Compound & Space group & Case & Functional & Remark & Result & measured \\
\hline
ruthenium oxide & P42/mnm & - & WC & doubtful: it includes the strain energy of another functional's geometry & heat of formation -1.1 eV/atom & formation enthalpy = -72.8 kcal/mol (298 K) \\
Y2MoWO8 & C2 & - & r2SCAN & doubtful: two programs disagree under PBEsol & spin polarization near the Fermi level 42.45 %; largest single-site spin moment (m_max) 1.067 μB & - \\
As2BaLi2Sr & P-3m1 & on the lattice of Li2BaSrP2 & HSE06 & - & theoretical minimum direct band gap 1.663 eV & - \\
BaMgBiF & P4/nmm & - & r2SCAN & without LO-TO splitting & highest-frequency Γ mode without LO–TO splitting 271 cm⁻¹ & - \\
Bi4SeTe5 & R-3m & +1.6% uniaxial strain along [1-100], other dimensions held & rVV10 & - & strain energy 1.900 meV/atom; uniaxial stress σ (positive in tension) 1.069 GPa & - \\
Br6CsGeSc & P312 & at 2 GPa & SevenNet-0 (machine-learned potential) & - & volume 35 Å³ per atom & - \\
CdLaAg2 & R-3m & - & r2SCAN & - & volume 24 Å³ per atom & - \\
S & C2221 & - & AFQMC & - & cohesion energy 2.942 eV/atom & S (Fddd): cohesive energy = 2.871 eV per atom (atomization enthalpy at 298 K) \\
GaIr2Mg & P4/mmm & - & PBEsol & - & elastic tensor component C33 317.8 GPa; elastic tensor component C44 120.4 GPa; Poisson's ratio ν_H in the Hill approximation 0.282; isotropic aggregate V_P 4.941 km/s; transverse acoustic velocity v_T in polycrystalline form 2.722 km/s; elastic-constant Debye temperature T_D 375.1 K & - \\
beta-MoB & Cmcm & -1.6% biaxial strain in the (001) plane & HSE06 & without LO-TO splitting & highest-frequency Γ mode without LO–TO splitting 677 cm⁻¹ & - \\
Lu4Cu4O4SSe3 & P4mm & - & PBEsol & without LO-TO splitting & highest-frequency Γ mode without LO–TO splitting 614 cm⁻¹ & - \\
AsB4N2P & R3m & +0.8% uniaxial strain along [11-20] & GFN1-xTB (tight binding) & - & strain energy 0.644 meV/atom; uniaxial stress σ (positive in tension) 2.686 GPa & - \\
Cu4Sb & I4/m & - & SOGGA & - & heat of formation 0.0 eV/atom & - \\
Cs2F6NaRh & Fm-3m & +3% biaxial strain in the (001) plane & r2SCAN & - & strain energy 5.879 meV/atom; mean in-plane normal stress in the tension-positive convention 1.765 GPa & - \\
Al5Nb & Amm2 & - & WC & - & volume 16 Å³ per atom & - \\
La3LuO6 & P3m1 & at 20 GPa & r²SCAN+SOC & - & volume 14 Å³ per atom & - \\
AuTa8 & I4/mmm & - & EAM (force field) & - & bulk elastic modulus 177 GPa & - \\
Mg2Cd3S4Se & R3m & -0.75% biaxial strain in the (10-10) plane & HSE06 & - & ε_zz (z normal to the (10-10) plane) 0.771 % & - \\
AgO4PSr & Cmcm & - & r2SCAN & - & direction-averaged optical dielectric constant 3.172; long-wavelength refractive index n_∞ averaged over polarisation directions 1.781 & - \\
cubic tin monotelluride & - & +3% uniaxial strain along [110] & PET-MAD-S 1.6 (machine-learned potential) & - & volume 33 Å³ per atom & unstrained SnTe (Fm-3m): volume = 31.11 Å³/atom (diffraction) \\
Ag2BSe4Tl & I-4 & - & r²SCAN-L & doubtful: it includes the strain energy of another functional's geometry & heat of formation -0.2 eV/atom & - \\
Pt2RuV & P4/mmm & - & PBEsol & - & bulk elastic modulus 297 GPa & - \\
Br6Ra2Sr & P-62m & - & r2SCAN & - & heat of formation -2.6 eV/atom & - \\
K2AlInTe4 & I-42m & - & BEEF-vdW & - & lowest optical-branch frequency at the BZ center (negative for an imaginary mode) 53.50 cm⁻¹ & - \\